{"formula": "tetragonal W7Ta", "sg": "No. 139", "xc": "HSE06", "remark": "without LO-TO splitting", "highest-frequency Γ mode without LO–TO splitting [cm⁻¹]": 216}
{"formula": "TaNb4Ru5", "sg": "P2/m", "xc": "PET-OMat-S (machine-learned potential)", "remark": "without LO-TO splitting", "highest-frequency Γ mode without LO–TO splitting [cm⁻¹]": 234}
{"formula": "hexagonal ZrTaSe2", "sg": "No. 194", "xc": "rev-vdW-DF2", "remark": "without LO-TO splitting", "highest-frequency Γ mode without LO–TO splitting [cm⁻¹]": 285}
{"formula": "tetragonal CuFe", "sg": "No. 123", "xc": "MACE-MPA-0 (machine-learned potential)", "remark": "without LO-TO splitting", "highest-frequency Γ mode without LO–TO splitting [cm⁻¹]": 247}
{"formula": "tetragonal ordered CuS0.8Te0.2", "sg": "No. 82", "xc": "MACE-MPA-0 (machine-learned potential)", "remark": "without LO-TO splitting", "highest-frequency Γ mode without LO–TO splitting [cm⁻¹]": 299}
{"formula": "triclinic C10H8BrNO2S", "sg": "No. 2", "xc": "rVV10", "remark": "without LO-TO splitting", "highest-frequency Γ mode without LO–TO splitting [cm⁻¹]": 3148}
{"formula": "cubic Pd2MnSb", "sg": "No. 225", "case": "using the MnNi2Sb cell parameters", "xc": "GGA-PBEsol", "remark": "without LO-TO splitting", "highest-frequency Γ mode without LO–TO splitting [cm⁻¹]": 254}
{"formula": "trigonal Zn3Cd3S2Se4", "sg": "No. 156", "xc": "GGA-PBEsol", "remark": "without LO-TO splitting", "highest-frequency Γ mode without LO–TO splitting [cm⁻¹]": 319}
{"formula": "cubic C12O12Ru4S4", "sg": "No. 217", "xc": "r²SCAN+rVV10", "remark": "without LO-TO splitting", "highest-frequency Γ mode without LO–TO splitting [cm⁻¹]": 2153}
{"formula": "CO2", "sg": "Cmce", "case": "at 2 GPa", "experiment": "CO2 (alpha-CO2 (cubic), Pa-3): highest zone-centre phonon = 2344 cm⁻¹ (film, 65 K, infrared transmission spectroscopy)", "xc": "rVV10", "remark": "without LO-TO splitting", "highest-frequency Γ mode without LO–TO splitting [cm⁻¹]": 2304}
{"formula": "trigonal Co7PdGe4", "sg": "No. 164", "xc": "MACE-MPA-0 (machine-learned potential)", "remark": "without LO-TO splitting", "highest-frequency Γ mode without LO–TO splitting [cm⁻¹]": 257}
{"formula": "monoclinic BiYCs2S4", "sg": "No. 10", "xc": "GGA-PBEsol", "remark": "without LO-TO splitting", "highest-frequency Γ mode without LO–TO splitting [cm⁻¹]": 260}